Computed values

1. Th2Cu(101) surface (space group I4/mcm, #140), slab thickness = 4.4 Å: r2SCAN+D3(BJ) density of electronic states g(E) within roughly 0.2 eV on either side of the Fermi level 1.043 states/eV per atom
2. A15 Nb3Pb: PET-MAD-S 1.6 (machine-learned potential) formation energy from the elements 0.02 eV per atom [experiment: formation enthalpy = -41.6 kJ/mol (high-temperature direct synthesis calorimetry)]
3. zinc-blende Si0.5Ge0.5: DFT (r2SCAN) cell volume per atom 21.3 Å³/atom
4. Ti3CN2(10-10) surface (space group P-3m1, #164), slab thickness = 7.9 Å: DFT (LDA) (remark: doubtful: it includes the strain energy of another functional's geometry) surface formation energy 3.51 J m-2
5. C (space group Fmmm), sheet, 2 layers: PBE0 theoretical band gap Eg 0.00 eV [experiment: C (graphene, P6/mmm): band gap = 0.26 eV (film, epitaxial monolayer on SiC, substrate-induced gap)]
6. tetragonal hafnium(II) hydride, neutral Hf_i, 24-atom host supercell, H-rich regime: PET-OMat-S (machine-learned potential) formation enthalpy 9.97 eV
7. HfZr2TiO8 (space group I-4), neutral Zr vacancy (4-fold site), 24-atom cell, from the pure elements: DFT (PBEsol) formation enthalpy 16.79 eV
8. NiO (space group R-3m): PBE+U theoretical largest energy gap near the Fermi level 3.228 eV, theoretical energy gap between occupied and unoccupied states 3.228 eV [experiment: band gap = 4.0 eV (powder, O K-edge x-ray emission and absorption)]
9. LaYTe6 (space group Amm2, #38): PET-OMAD-S (machine-learned potential) (remark: doubtful: it includes the strain energy of another functional's geometry) formation energy from the elements -0.94 eV per atom
10. C15 HfW2, Na_Hf, sublattice concentration 1/8: DFT (PBEsol) substitutional energy 4.69 eV
11. MnCoF4(100) surface (space group Cmmm, #65), slab thickness = 6.7 Å: DFT (r2SCAN) (remark: not the ground state) maximum site-projected spin moment 4.090 μ_B
12. atokite (Pd3Sn), neutral Va_Pd, 32-atom host supercell, Pd-rich regime: PET-OMAD-S (machine-learned potential) formation enthalpy 1.40 eV
13. hafnium(IV) carbide, (110) surface slab, thickness of about 14 Å, with substitution of the outermost Hf by Ta: DFT (LDA) density of electronic states g(E) within roughly 0.2 eV on either side of the Fermi level 0.320 states/eV per atom
14. tetragonal ferrous telluride (space group P4/nmm, #129), atomically thin sheet, 3 monolayers: DFT (PBE) density of electronic states g(E) within roughly 0.2 eV on either side of the Fermi level 0.649 states/eV per atom, spin polarization around the Fermi energy 10.80 %, maximum site-projected spin moment 1.979 μ_B
15. KNa2Nb3S9 (space group P3m1, #156): DFT (PBE) formation energy from the elements -0.90 eV per atom
16. Al2InGa3Sb6 (space group Cm), (010) surface, 6.6 Å film: DFT (LDA) ionization potential (IP) 4.94 eV
17. Al2GaBNP3 (space group Amm2), Si substituting for N, 1 in 4: DFT (PBEsol) (remark: doubtful) substitutional energy 3.06 eV
18. ordered Ga0.8Al0.2P (space group Cm, #8): HSE06@PBE theoretical largest energy gap near the Fermi level 2.329 eV, theoretical energy gap between occupied and unoccupied states 2.329 eV
19. In2MoO6 (space group P42/mnm, #136): DFT (r2SCAN) cell volume per atom 12.3 Å³/atom
20. HfTi2SiO8 (space group Pm, #6): DFT (r2SCAN) theoretical band gap Eg 2.17 eV
21. magnesium germanium nitride(11-20) surface (space group R3m, #160), slab thickness = 8.0 Å: DFT (PBEsol) ionization potential (IP) 4.98 eV
22. rock-salt TiN (space group Fm-3m): DFT (LDA) (remark: doubtful: it includes the strain energy of another functional's geometry) formation energy from the elements -2.26 eV per atom [experiment: formation enthalpy = -336.8 kJ/mol (NaCl type, 298 K)]
23. ordered NiSi0.75Ge0.25 (space group Pm, #6), Zn_Si (next to 2 Ge and 6 Ni), x_Zn = 16.7%: LAK density of electronic states g(E) within roughly 0.4 eV on either side of the Fermi level 0.252 states/eV per atom
24. ordered GaP0.5Sb0.5(11-20) surface (space group P3m1, #156), slab thickness = 6.1 Å: DFT (r2SCAN) surface formation energy 0.53 J m-2